Simulation summary

When CuTaO$_3$ (C2/m, #12) is calculated with r2SCAN+U, the calculated band gap E$_g$ is 2.32 eV. In experiments on CuTaO3 (R-3c), the band gap is 2.23 eV (powder, diffuse reflectance).
When Sr$_2$SnO$_4$ (Cmce, #64) is calculated with r²SCAN, the formation energy per atom is -2.64 eV/atom.
When Ba(O2)2 (C2/c) is calculated with r²SCAN, the formation energy per atom is -1.21 eV/atom.
We ran r²SCAN on La$_2$Os (Pnma, #62) and found that its formation energy per atom is -0.19 eV/atom.
When Ba$_2$O(OH)$_2$ (100) (C2/m, #12) is calculated with r²SCAN, the surface formation energy is 0.47 J m-2.
When YBO$_3$ (Cmcm, #63) is calculated with derived from r2SCAN and from diffusion Monte Carlo on cohesion (with LDA's fixed nodes), the cohesive energy density (CED) from diffusion quantum Monte Carlo is 0.659 eV/Å³.
We ran r2SCAN+rVV10 on SrCd2As2 (P-3m1) and found that its net magnetic moment μ is 0.00 μB per atom.
We ran a test of r2SCAN+U's magnetic order (no splitting calculated) on pyroxmangite (MnSiO3) (P-1) (remark: not an altermagnet) and found that its HSE06-calculated average altermagnetic (AM) splitting of opposite-spin bands is 0.000 eV.
We ran the RPA on the spins' coupling (on r2SCAN+U's orbitals) on Cu$_2$NiSiO$_5$ (C2/m, #12) and found that its RPA ferromagnetic stabilization energy is -2 meV per magnetic atom.
We ran r²SCAN on VNiGe (Pnma) and found that its volumetric mass density is 7.66 g/cm³, its energy above the lowest-energy combination of other phases is -56 meV/atom, its atomization energy per atom is 4.80 eV/atom and its DOS(E$_F$) is 0.15 per eV per atom.
We ran r2SCAN+rVV10 on AgZn$_2$AlTe$_4$ (I-42m, #121) and found that its volumetric mass density is 5.51 g/cm³, its energy above the lowest-energy combination of other phases is 5 meV/atom and its atomization energy per atom is 2.98 eV/atom.
When Pd$_4$InSi (103) (Pnma, #62) is calculated with r²SCAN, the surface formation energy is 1.38 J m-2.
We ran r²SCAN on Cs$_2$CoF$_6$ (331) (Fm-3m, #225) (non-spin-polarized) and found that its surface formation energy is 0.17 J m-2.
When NiBi$_3$ (Pnma, #62) is calculated with r2SCAN+rVV10, the volume is 26.1 Å3/atom.
We ran r²SCAN on Sr$_5$Mn$_5$O$_{13}$ (P4/m, #83) and found that its volumetric mass density is 5.44 g/cm³, its energy above the lowest-energy combination of other phases is 8 meV/atom and its atomization energy per atom is 5.31 eV/atom.
We ran HSE on Mg2CdO3 (P-3m1) and found that its calculated band gap E$_g$ is 3.65 eV.
When Mg3HgTe4 (P-43m) is calculated with r²SCAN, the first-stage gravimetric magnesium release capacity is 4.7 %.
When Cu$_3$AsS$_4$ (Pmn2$_1$, #31) is calculated with HSE, the calculated band gap E$_g$ is 1.29 eV. When it is measured, the band gap is 1.3 eV (enargite).
We ran r2SCAN+rVV10 on Ba$_3$Si$_6$O$_{12}$N$_2$ (P-3, #147) and found that its net magnetic moment μ is 0.00 μB per atom.
When CoPd$_7$ (I4/mmm, #139) is calculated with r2SCAN+DMFT at 600 K with a fixed double counting, paramagnetic, the paramagnetic DMFT band gap is 0.0 eV, the largest unscreened (instantaneous) local moment along one axis within DMFT is 2.03 μ_B and the long-lived local magnetic moment (DMFT) is 1.92 μ_B.
When BiCoO$_3$ (Pnma, #62) (j: 0.3, double counting: following, bands: pbesol, kelvin: 600) is calculated with PBEsol+DMFT at 600 K with J = 0.3 eV, paramagnetic, the paramagnetic DMFT band gap is 0.6 eV, the maximum persistent local magnetic moment along one axis in the paramagnetic state (DMFT) is 0.01 μ_B and the largest unscreened (instantaneous) local moment along one axis within DMFT is 0.96 μ_B. Measurements on BiCoO3 (tetragonal perovskite, P4mm) find a band gap of 1.7 eV (powder, soft X-ray emission and absorption).
We ran r2SCAN+U on Ge2V2O7 (C2/c) and found that its formation energy per atom is -2.13 eV/atom.
We ran PBEsol+DMFT at 600 K with a fixed double counting, paramagnetic on Ba$_4$Ir$_2$O$_9$ (P321, #150) (double counting: fixed, bands: pbesol, kelvin: 600) and found that its paramagnetic DMFT band gap is 0.0 eV, its maximum persistent local magnetic moment along one axis in the paramagnetic state (DMFT) is 1.13 μ_B and its largest unscreened (instantaneous) local moment along one axis within DMFT is 1.744 μ_B.
We ran r²SCAN on Li5SbO5 (C2/m) and found that its bulk modulus K is 103 GPa.